At the PBE+D3(BJ) level, W3MoS2Te6 [Pm] (-1% biaxial strain in the (001) plane) shows a longest Mo–X distance (X = first-shell neighbor) of 2.814 Å and a strain perpendicular to the (001) plane of 1.274 %.

According to HSE06@PBE, MgI2 [#166] has a calculated lowest direct band-gap energy E_dir of 4.617 eV.

According to DFT (PBEsol), HfO2 [#12] has a calculated lowest direct band-gap energy E_dir of 5.174 eV. In experiments on HfO2 (monoclinic, P21/c), the smallest direct gap is 5.61 eV (powder, 300 K, diffuse reflectance).

At the DFT (PBEsol) level, BaSrSnTiO6 [#216] (under 5 GPa) shows a V/N of 12.6 Å³ per atom.

At the PET-OMAD-S+D3(BJ) (machine-learned potential) level, CdHg2ZnS4 [#38] (under biaxial strain of +4.5% in the (100) plane) shows a V/N of 23.8 Å³ per atom.

At the DFT (PBE) level, BeCdNF [#156] (under 5 GPa) shows a density of states within about 0.2 eV of the Fermi energy of 0.204 states/eV per atom and an average Fermi velocity of 1.936 10⁵ m/s.

According to DFT (PBEsol), MgZnSn2O6 [R3] (+1% biaxial strain in the (0001) plane) has a strain perpendicular to the (0001) plane of -0.818 %.

According to DFT (PBE), GeSi2O6 [C2] (-1% uniaxial strain along [001]) has a frequency of the lowest Γ-point optical mode (negative values denote imaginary frequencies) of 114.5 cm-1.

At the DFT (r2SCAN) level, perovskite-type LaRh3B (+2.25% strain applied along the [001] axis) shows a V/N of 15.6 Å³ per atom. In experiments on unstrained LaRh3B (Pm-3m), the volume is 15.27 Å³/atom (diffraction).

At the DFT (r2SCAN) level, MgNiZn [#74] (under 3 GPa) shows a density of states within about 0.2 eV of the Fermi energy of 0.407 states/eV per atom.

At the r2SCAN+D3(BJ) level, ZrPtSe4 [#10] shows an average distance from the Zr site to its 6 nearest neighbors of 2.683 Å.

At the PBE+D4 level, In3PAsSb [#8] (remark: without LO-TO splitting) shows a top zone-centre optical mode of 304 cm-1.